First-principles data

1. Cd5SeTe4 [R3m]: PET-OMAD-S (machine-learned potential) Voigt–Reuss–Hill shear modulus 13.79 GPa, Young's modulus (Voigt–Reuss–Hill average) 37.23 GPa, elastic tensor component C11 63.46 GPa, elastic tensor component C12 31.53 GPa, elastic tensor component C13 28.40 GPa, elastic tensor component C33 68.52 GPa
2. S [P3121]: r2SCAN (remark: doubtful) a 4.657 Å
3. trigonal Cs2TiF6 [P-3m1, #164]: r2SCAN bulk modulus K 27 GPa
4. trigonal PtCu2 [P-3m1, #164], (0001) in-plane biaxial strain of +0.5%: PBE electronic density of states near the Fermi level (within about 0.2 eV) 0.376 states/eV per atom, average electron speed at the Fermi level 8.000 10⁵ m/s, strain-induced change in total energy 0.694 meV/atom, half-trace of the in-plane stress tensor (compression negative) 1.658 GPa
5. tetragonal La2MnAlO6 [P4/mmm, #123]: SCAN net spin moment 0.40 μB per atom
6. orthorhombic BaSrZr2O6 [Pmm2, #25], -3% [100] uniaxial strain: PBEsol maximum distance from Sr to its first-shell neighbors 3.264 Å, strain averaged over the two transverse directions 0.877 %
7. monoclinic CrFeB8 [P2/m, #10], (001) in-plane biaxial strain of -2.4%: LDA (remark: doubtful: the average over energy may be far from the value at the Fermi level itself, and can even change the other way) electronic density of states near the Fermi level (within about 0.2 eV) 0.259 states/eV per atom
8. monoclinic ReMoO5 [Cc, #9]: PBE shortest Re–X distance (X in the first shell) 1.843 Å, maximum distance from Re to its first-shell neighbors 2.065 Å
9. hexagonal SnReS4 [P-6m2, #187], at 1 gigapascals: r²SCAN+rVV10 cell volume per atom 19.8 Å³ per atom
10. 1T-HfS2 [P-3m1, #164]: HSEsol calculated band gap Eg 1.55 eV [lab value: band gap 1.96 eV (1T octahedral layered)]
11. wurtzite LiBr: GW (G₀W₀@PBEsol) calculated direct band gap 7.483 eV [lab value: LiBr (Fm-3m): band gap 7.9 eV]
12. monoclinic MnPSe3 [C2, #5]: PBE+D2 net spin moment 0.00 μB per atom